Within DFT-LDA, α-stannous sulfide (biaxially strained by -2.4% in the (100) plane) is found to have a cell volume per atom of 22.2 Å^3/atom. When unstrained SnS (Pnma) is measured, the volume is 24.19 Å³/atom (diffraction). Within rev-vdW-DF2, SnZnS₂ (R3m, no. 160) (biaxially strained by +1.2% in the (0001) plane) is found to have a cell volume per atom of 25.1 Å^3/atom. Within r2SCAN+rVV10, monoclinic indium(II) selenide is found to have a theoretical band gap Eg of 0.86 eV. When InSe (phase not stated) is measured, the band gap is 1.27 eV (single crystal, n-type, long-wavelength photoresponse cut-off, photocurrent spectrum cut-off). Ga₇P₄As₃ (R3, no. 146) (biaxially strained by +0.5% in the (0001) plane) was studied in GFN1-xTB (tight binding), where its elastic strain energy equals 0.453 meV per atom and its ⟨σ∥⟩ (tension positive) equals 0.638 GPa.